## YAlO$_{3}$ (space group Pnma)
revTPSS results
a-axis lattice constant: 5.335 Å
unit-cell edge length b: 7.399 Å
c-axis lattice parameter: 5.194 Å
observed: a = 5.329, b = 7.37, c = 5.178 Å (single crystal, single-crystal X-ray diffraction, on the paper's own axes)